Benchmark for C10H8CdClN3S (P-1)

Volume: calculated: r2SCAN+rVV10 11.51 Å³/atom | lab: 12.03 Å³/atom (293 K, diffraction)